Simulation summary

Compound, Space group, Case, Method, Remark, Result, experiment
NbTa2Si6, C222, "+2% biaxial strain in the (001) plane, other dimensions held", rSCAN, -, calculated band gap Eg 0.0 eV, -
Mn2Bi2O3Se2, I4/mmm, +2% uniaxial strain along [100], HSE, not the ground state, highest spin moment of any atom 4.024 μ_B, -
Ga2AlSbN2As2, P3m1, -, LDA, -, calculated band gap Eg 0.0 eV, -
SnSSe, P3m1, +1.6% biaxial strain in the (0001) plane, PBEsol+D3, -, directional harmonic mean hole mass ⟨1/mh*⟩⁻¹ 0.782 m_e, -
Bi2WO6 (BWO), Cmce, -, GLLB-SC, doubtful, electron band mass 0.44 m_e, -
Ga2In3As5, R3m, -, r²SCAN, -, mean atomic volume 26 Å^3/atom, -
zinc-blende BP, F-43m, -, HSE06@PBE, -, calculated band gap Eg 2.0 eV, "band gap = 2.0 eV (adamantine, 300 K)"
ReMo2WS8, Cm, -3% uniaxial strain along [010], GFN1-xTB (tight binding), doubtful: it relaxed to a cell whose proportions differ from the given one's by over 8%, DOS near EF (about ±0.4 eV) 0.229 states/eV per atom; strain energy Es 6.144 meV/atom; uniaxial normal stress (compression negative) -3.600 GPa, -
In2Ag2CsAs3, P-4m2, +1.5% biaxial strain in the (001) plane, GGA-PBEsol, -, mean atomic volume 26 Å^3/atom, -
VTi2HfO8, Cm, -, PET-OMat-S+D3(BJ) (machine-learned potential), -, bulk modulus B0 166 GPa, -
SnHfZn2O6, R3, -, MACE-MPA-0 (machine-learned potential), -, mean atomic volume 12 Å^3/atom, -
GeSi3O8, C2/m, -, PBE+D3(BJ), -, directional harmonic mean hole mass ⟨1/mh*⟩⁻¹ 1.276 m_e, -
MgCaSrBaSi2O8, P3m1, +3% uniaxial strain along [0001], PBE0@PBE, -, calculated min. direct gap 7.081 eV, -
NaAlO2 (sodium metaaluminate), Fd-3m, -, TASK, -, calculated min. direct gap 4.525 eV, -
Cd4Se2STe, Pmm2, "+3% uniaxial strain along [100], other dimensions held", r2SCAN+D3(BJ), -, calculated min. direct gap 0.869 eV, -
GeBi2Ga2Se7, P-3m1, -, rVV10, -, volumetric mass density 6.323 g/cc; ⟨dNN⟩ 2.788 Å; length of lattice vector a 4.018 Å; lattice constant c 22.22 Å; average distance from the Se site to the atoms in its nearest-neighbour shell 2.868 Å, -
Mg2TiSiO6, Cm, -, AM05, -, calculated band gap Eg 3.6 eV, -
MnCdSeTe, P3m1, -, revTPSS, -, mean atomic volume 24 Å^3/atom, -
Zr5CN4, R-3m, at 6 GPa, GGA-PBEsol, -, mean atomic volume 12 Å^3/atom, -
Ga2SiO5, Pnma, -1% biaxial strain in the (010) plane, MACE-MPA-0 (machine-learned potential), -, mean atomic volume 12 Å^3/atom, -
La2TiFeO6, P4/mmm, -, CHGNet 0.3.0 (machine-learned potential), without LO-TO splitting, highest phonon wavenumber at q = 0 (without LO–TO splitting) 615 1/cm, -
HfWO5, I4mm, -, HSE06@PBE, -, calculated band gap Eg 3.3 eV, -
GaAuO2, P4mm, -, LDA, -, mean atomic volume 12 Å^3/atom, -
SiBr4 (tetrabromosilane), P21/c, +1.5% biaxial strain in the (100) plane, rev-vdW-DF2, -, directional harmonic mean hole mass ⟨1/mh*⟩⁻¹ 2.197 m_e; strain energy Es 0.208 meV/atom; avg. in-plane stress (+ = tension) 0.229 GPa, -
fluorite hafnium dioxide, -, at 6 GPa, SevenNet-l3i5 (machine-learned potential), -, mean atomic volume 11 Å^3/atom, HfO2 (Fm-3m) at ambient pressure: volume = 11.15 Å³/atom (diffraction)
RuHfN2, P-6m2, on the lattice of HfZrN2, GGA-PBE, -, ⟨dNN⟩ 2.280 Å; average nearest-neighbor distance at the 6-coordinate Ru site 2.300 Å, -
WTe2 (tungsten telluride), -, two-dimensional structure, GGA-PBE, -, average in-plane Young's modulus Y2D 85.55 N/m, -
ZnCdMg2Se4, P4mm, -, GGA-PBE, -, volumetric mass density 5.272 g/cc; ⟨dNN⟩ 2.721 Å; length of lattice vector a 3.921 Å; lattice constant c 11.11 Å; average distance from the Se site to the atoms in its nearest-neighbour shell 2.771 Å, -
ZrGeN2, P4/mmm, -, GGA-PBEsol, without LO-TO splitting, highest phonon wavenumber at q = 0 (without LO–TO splitting) 457 1/cm, -
Zr2WTiSe8, -, sheet, WC, doubtful, DOS near EF (about ±0.2 eV) 0.478 states/eV per atom, -
Sn2Cu2AuPd, Fmm2, -, GGA-PBE, -, DOS near EF (about ±0.4 eV) 0.330 states/eV per atom, -
Zn3CdSe4, Amm2, -, r²SCAN, -, directional harmonic mean hole mass ⟨1/mh*⟩⁻¹ 0.273 m_e, -